First-principles data

* AlInAsSb (space group Pmm2): GW (G0W0 from PBEsol) computed energy gap 0.7 eV
* BaPbSn2O6 (space group P4/mmm): HSE06@PBE computed energy gap 2.9 eV
* NbIr3 (space group Pm-3m): SCAN computed energy gap 0.0 eV
* K2Se3 (space group Cmc21), -3% biaxial strain in the (010) plane: GW (G0W0 from PBE) computed energy gap 1.5 eV
* YAlN2 (space group R-3m): PW91 computed energy gap 0.7 eV
* Zr2Ti2Ge3Si5 (space group C2): GGA-PBEsol computed energy gap 0.0 eV
* WSnS3Te (space group P-6m2): PBE+D3(BJ) computed energy gap 0.0 eV
* SiO2 (silica) (space group Ima2): PBE+D3 computed energy gap 5.7 eV [observed: SiO2 (P3221): optical gap 8.5 eV (the onset of absorption, not the exciton's peak, at 80 K, by optical absorption, on a single crystal)]
* AlBN2 (space group Amm2): rev-vdW-DF2 computed energy gap 3.0 eV
* Ba2LaNbO6 (space group C2/m), -3% (001) biaxial strain: GGA-PBE computed energy gap 3.0 eV
* Ge2SiN4 (space group Pm): HSE06@PBE computed energy gap 4.7 eV
* TiSnO4 (space group P-4m2): r²SCAN computed energy gap 2.7 eV